Calculated properties

compound, space group, case, theory, remark, result, lab value
orthorhombic SnO(010) surface, P212121, 5.4 Å slab, EV93, -, electron affinity 2.56 eV, "SnO (P4/nmm): electron affinity 3.8 eV (printed film about 4 nm thick, UPS)"
Ag4Al3, C2/m, "(110) surface, 8.3 Å film", OFR2, doubtful, density of states within about 0.2 eV of the Fermi level 0.285 states/eV per atom, -
monoclinic SnFBr, P21/m, "nanosheet, 1L", DFT (LDA), -, electron affinity 3.28 eV, -
Rb2NiBr5, I4mm, "Ba substituting for Rb, 1 in 8", B1WC, -, net spin moment of the cell 5 μB; largest spin moment on one atom 1.302 μB, -
monoclinic Ga5BAs6, Cm, "neutral As vacancy (V(As)) (site 3 of 6), 72 atoms per supercell, pure elements as reference", AM05, doubtful: it includes the strain energy of another functional's geometry, formation energy 2.64 eV, -
monoclinic ordered In0.4Al0.6P0.2As0.8(010) surface, Cm, 4.1 Å slab, DFT-HSE06, -, ionization energy 5.98 eV, -
SrIr2In9, P6/mmm, "neutral Ir vacancy, 36-atom cell, from the pure elements", N12, doubtful: it includes the strain energy of another functional's geometry, formation energy 0.97 eV, -
triclinic VNb4O12, P1, -, DFT-PBEsol, -, largest spin moment on one atom 0.710 μB, -
rhombohedral CuCoS2(11-20) surface, R-3m, 11.6 Å slab, HISS, doubtful: it includes the strain energy of another functional's geometry, surface energy 0.96 J/m2, -
trigonal RbLi2AcBi2(11-20) surface, P-3m1, 7.3 Å slab, DFT-r2SCAN, -, calculated smallest direct gap 0.837 eV, -
rhombohedral CaGeO3, R-3, -, DFT-r2SCAN, -, volume 11.7 Å³/atom, CaGeO3 (Pnma): volume 10.32 Å³/atom (diffraction)
monoclinic Sc6Ru5Sn, C2/m, "Lu substitutional on Sc (Lu(Sc)) (9-fold site), substituted fraction x = 1/12", DFT-r2SCAN, -, density of states within about 0.4 eV of the Fermi level 0.403 states/eV per atom, -
monoclinic ordered Al0.5In0.25Ga0.25Te0.25Se0.75, Pm, -, HSE06+D3(BJ), doubtful: it includes the strain energy of another functional's geometry, energy of mixing from In3GaTeSe3 and Al3GaTeSe3 in the R3m structure -11.22 meV/atom, -
Ir3Ni, P-6m2, "(11-20) surface, 5.4 Å film", DFT-r2SCAN, -, surface energy 2.99 J/m2, -
tetragonal Fe3Co2(110) surface, P4/mmm, 4.0 Å slab, DFT-HSE06, -, net magnetic moment 2.66 μB/atom, -
monoclinic Co2PdNi6, C2/m, "neutral Pd-on-Ni antisite (Pd(Ni)) (next to 3 Co and 9 Ni), 36 atoms per supercell, pure elements as reference", MACE-MPA-0 (machine-learned potential), -, formation energy 0.25 eV, -
RhPd4Pt4, Cm, -, r2SCAN+SOC, -, calculated band gap 0.00 eV, -
cubic ThS2(111) surface, Fm-3m, 11.4 Å slab, HSE12s, -, calculated band gap 3.39 eV, -
orthorhombic Sr2IrAuIn4, Amm2, "neutral Au vacancy (V(Au)), simulation box of 32 atoms", vdW-DF-cx, -, density of states within about 0.4 eV of the Fermi level 0.504 states/eV per atom, -
rock-salt ScS, Fm-3m, "Li substituting for Sc, 6.25% Li", MS2, -, density of states within about 0.4 eV of the Fermi level 0.476 states/eV per atom, -
WRu2, I41/amd, -, DFT-PBEsol, -, bulk modulus 334 GPa, -
anticotunnite Mg2Si(001) surface, -, 4.0 Å slab, DFT-r2SCAN, -, surface energy 0.71 J/m2, -
hexagonal AgCuO2, P63/mmc, "neutral H interstitial (H(i)), simulation box of 32 atoms", PBEsol+DMFT, -, largest lasting moment of a d shell in the paramagnet 0.706 μB; largest instantaneous moment of a d shell 1.031 μB, -
Pt4AgCu5, P4/mmm, "(101) surface, 8.1 Å film", DFT-HSE06, -, work function 4.74 eV, -
YHfNi2Al4, Amm2, -, DFT-r2SCAN, -, density of states within about 0.4 eV of the Fermi level 0.310 states/eV per atom, -
monoclinic ZrNbO4(001) surface, C2/m, 19.2 Å slab, HISS, "doubtful: a missing or small moment may come from starting with too little spin, or none", calculated band gap 0.00 eV, -
rhombohedral Pd3Ni4, R3m, "Mn substitutional on Ni (Mn(Ni)) (site 4 of 4), Mn doping level: 25%", PBEsol+DMFT, -, largest lasting moment of a d shell in the paramagnet 3.686 μB; largest instantaneous moment of a d shell 3.827 μB, -
orthorhombic ScZnGaAl, Pmmm, "Ta substitutional on Sc (Ta(Sc)), substituted fraction x = 1/8", DFT-HSE06, -, density of states within about 0.4 eV of the Fermi level 0.245 states/eV per atom, -
trigonal MgPb3Sn2Se6, P3m1, "Sb substitutional on Pb (Sb(Pb)) (site 2 of 3), Sb doping level: 11.1%", DFT-PBEsol, -, calculated gap between filled and empty levels 0.000 eV, -
Pb3SSe2, P-3m1, "(11-20) surface, 8.5 Å film", DFT-r2SCAN, -, electron affinity 3.30 eV, -
hexagonal Y6GaSb2(10-10) surface, P-62m, 14.1 Å slab, SG4, doubtful: it includes the strain energy of another functional's geometry, surface energy 0.97 J/m2, -
RhGe4, P3121, -, optPBE-vdW, -, density of states within about 0.4 eV of the Fermi level 0.270 states/eV per atom, -